DFT results

[GGA-PBEsol] niobium diselenide (NbSe₂), neutral antisite Nb on the Se sublattice in a sheet, 36-atom cell (remark: doubtful): workfunction = 5.03 eV
[GGA-PBE] hcp Pd (P63/mmc), (10-10) surface, 11.8 Å film: workfunction = 5.19 eV [observed: Pd (Fm-3m): work function = 5.1 eV]
[GGA-PBEsol] Heusler LiPd₂Ge(110) surface (Fm-3m), 4.2 Å film: workfunction = 4.07 eV
[GGA-PBE] Ti2WSi6, (100) film, about 8 Å thick ({001} on the underlying tetragonal axes): workfunction = 4.18 eV
[PBE+D3(BJ)] In2Te3 (R-3m), sheet, 1 layer: workfunction = 5.32 eV
[PBE+D3(BJ)] trigonal HfSeTe (P3m1), 2D sheet, 3 layers (remark: doubtful): workfunction = 4.76 eV
[r²SCAN] PdNi, slab model of the (110) surface, about 9 Å thick ({100} on the underlying cubic axes), with Cu for the outermost Pd: workfunction = 4.69 eV
[GGA-PBEsol] La2Ni2In (P4/mbm), (100) surface, 11.3 Å film: workfunction = 2.73 eV
[GGA-PBEsol] CsCl-type ZrRu(110) surface, 4.6 Å film: workfunction = 4.12 eV
[MS2] purple plague (AuAl2) (Fm-3m), (111) surface, 6.9 Å film: workfunction = 4.41 eV
[r²SCAN] trigonal NiAgIn(11-20) surface (P3m1), 6.6 Å film: workfunction = 4.48 eV
[GGA-PBE] tetragonal CuSnO₂ (P4mm), 2D sheet, 1 layer (remark: doubtful): workfunction = 4.75 eV
[GGA-PBEsol] B20 CoSi (P213), (001) surface, 8.8 Å film: workfunction = 4.59 eV [observed: CoSi (P213): work function = 4.87 eV (polycrystal)]
[GGA-PBE] tetragonal SrCo₂As₂(101) surface (I4/mmm), 7.4 Å film: workfunction = 3.96 eV
[DFT-LDA] MoReSe4 (Cm), sheet, 1 layer: workfunction = 4.55 eV
[GGA-PBEsol] WC-type NbN (P-6m2), (11-20) surface, 5.9 Å film: workfunction = 4.05 eV [observed: NbN (phase not stated): work function = 3.92 eV]
[AM05] α-LiBi(110) surface, 18.8 Å film (remark: doubtful: the k-mesh, or the interpolation on it, may be too coarse): workfunction = 3.63 eV
[GGA-PBE] BiSbTe₃, Si-for-Sb substitution in a sheet, under +0.8% of biaxial strain in its plane, 25% Si: workfunction = 4.92 eV
[GGA-PBE] HfS2, neutral Hf vacancy in a sheet, 36-atom cell (remark: doubtful): workfunction = 6.59 eV
[GGA-PBE] cubic potassium (K) (Im-3m), (111) slab, 16.6 Å film: workfunction = 2.15 eV [observed: K (bcc, Im-3m): work function = 2.24 eV]
[GGA-PBE] Mn₂SbPSe₆, 2D sheet (remark: doubtful): workfunction = 4.93 eV
[GGA-PBE] SnTiSe₄, 2D sheet: workfunction = 5.81 eV
[GGA-PBEsol] L11 NiCu (R-3m), (10-10) surface, 5.7 Å film: workfunction = 4.90 eV
[r²SCAN] tetragonal Pb₄SnSe₅(100) surface (I4/mmm), 6.6 Å film: workfunction = 3.98 eV
[GGA-PBEsol] trigonal Ti₄Al₂CN(10-10) surface (P-3m1), 7.8 Å film: workfunction = 3.94 eV
[GGA-PBE] pyrite-type iridium ditelluride(001) surface, 6.5 Å film: workfunction = 4.57 eV [observed: IrTe2 (P-3m1): work function = 5.3 eV (single crystal, (001) face, 298 K, photoemission secondary-electron edge)]
[HSE] tungsten disulfide (WS₂), As-for-S substitution in a sheet, 12.5% As: workfunction = 6.10 eV
[DFT-LDA] TaNbN2 (P-6m2), (11-20) surface, 5.9 Å film: workfunction = 4.04 eV
[RPBE] trigonal CoPdNi(11-20) surface (P3m1), 5.2 Å film: workfunction = 4.15 eV
[r2SCAN+D3(BJ)] rhombohedral Cu₂Al₃(10-11) surface (R-3m), 4.9 Å film: workfunction = 4.28 eV
[GGA-PBEsol] rhombohedral CuAl₃(010) surface (R-3m), 7.0 Å film: workfunction = 4.19 eV
[GGA-PBEsol] CrSn2 (P6222), (0001) surface, 9.9 Å film: workfunction = 4.17 eV